WC run on tetragonal TiNi3Al2 (P4/mmm, No. 123) finished: average DOS within approximately ±0.2 eV of the Fermi level = 0.817 states/eV per atom
MN15-L run on InB2N3 (P3m1) finished: calculated bandgap energy = 0.15 eV
PBEsol+U run on orthorhombic Eu2Mg4AgAu (Amm2, No. 38) (remark: doubtful: it includes the strain energy of another functional's geometry) finished: formation energy referenced to the Cmcm phases of EuMg2Au and EuMg2Ag = 1.107 meV/atom
optB86b-vdW run on half-Heusler LuNiSb (F-43m, No. 216), at 12 GPa finished: cell volume per atom = 18.3 Å3/atom; vs measured: LuNiSb (F-43m) at ambient pressure: volume = 20.04 Å³/atom (diffraction)